ReWS3Se [P3m1] / r2SCAN+rVV10 (remark: doubtful: it includes the strain energy of another functional's geometry) / enthalpy of formation -0.61 eV/atom
Cd2Zn3S3Se2 [Imm2], under biaxial strain of +2% in the (010) plane / HSE06 / computed Eg^dir 2.094 eV
α-SrSi2 / PET-OMAD-S (machine-learned potential) / longitudinal sound velocity vl (polycrystalline) 5.333 km s⁻¹ / speed of sound (shear waves, polycrystal) 2.974 km s⁻¹ / θD from elastic constants 347.8 K [experiment: Debye temperature 380 K (polycrystal, from elastic constants, quoted from Hashimoto et al.)]
LaZnAl3 [I-4m2] / MACE-MPA-0 (machine-learned potential) / volume 20.6 Å3/atom